DFT results

Calculations on K2CdCl2Br2 [I4/mmm] with PET-OMat-S (machine-learned potential) yield a formation energy of -1.62 eV/atom.
Calculations on MnFe3Co [#107] with PET-OMat-S (machine-learned potential) yield a formation energy of 0.00 eV/atom.
Calculations on Fe2Ga2S5 [#194] with r2SCAN+rVV10 yield a formation energy of -0.60 eV/atom.
Calculations on Mn3Ni [#223] with TM (remark: doubtful: it includes the strain energy of another functional's geometry) yield a formation energy of 0.09 eV/atom.
With MACE-MPA-0 (machine-learned potential), we obtain for La3YSc2O9 [#156] a formation energy of -3.52 eV/atom.
With r²SCAN, we obtain for In3LaAs2 [#164] a formation energy of -0.43 eV/atom.
Calculations on Fr3HF2 [#164] with r2SCAN+SOC yield a formation energy of -1.91 eV/atom.
Calculations on ordered NbHfS3.5Te0.5 [#6] with LDA (remark: doubtful: it includes the strain energy of another functional's geometry) yield a formation energy of -1.22 eV/atom.
With SevenNet-0 (machine-learned potential), we obtain for Ti6C5O [C2/m] a formation energy of -1.28 eV/atom.
Calculations on Zr4MoGa [#124] with MACE-MPA-0 (machine-learned potential) yield a formation energy of -0.19 eV/atom.
Calculations on Mg2La2Sb2N [#139] with MACE-MPA-0 (machine-learned potential) yield a formation energy of -1.05 eV/atom.
With r²SCAN, we obtain for Ca2LaBiO6 [#12] a formation energy of -2.59 eV/atom.
With BEEF-vdW, we obtain for TaS2 [R-3m] a formation energy of -1.06 eV/atom. Measurements on TaS2 (P63/mmc) find a formation enthalpy of -354 kJ/mol (powder, Kubaschewski's thermochemical tables).
Calculations on LaInZnTeSe2 [#6] with PET-OMAD-S (machine-learned potential) yield a formation energy of -0.93 eV/atom.
Calculations on copper zinc germanium sulfide [#40] with PBEsol yield a formation energy of -0.40 eV/atom.
Calculations on MgYIr4 [#216] with PBEsol yield a formation energy of -0.50 eV/atom.
With PBEsol, we obtain for Fe2ZnGa [#139] a formation energy of -0.07 eV/atom.
With r²SCAN, we obtain for potassium hypomanganate [#121] a formation energy of -1.85 eV/atom.
With PBEsol, we obtain for Mg2OS [#59] a formation energy of -2.08 eV/atom.
Calculations on CoAuInSb [P2/m] with LDA (remark: doubtful: it includes the strain energy of another functional's geometry) yield a formation energy of 0.04 eV/atom.
With r²SCAN, we obtain for NbWB2 [#1] (P1 order with 60% unlike pairs) a formation energy of -0.63 eV/atom.
With PET-OMAD-S (machine-learned potential), we obtain for B3Al4As6Sb [#44] a formation energy of -0.03 eV/atom.
Calculations on CrMn3 [#221] with MACE-MPA-0 (machine-learned potential) yield a formation energy of 0.05 eV/atom.
Calculations on Hf4IrRhCo2 [Amm2] with PBEsol yield a formation energy of -0.63 eV/atom.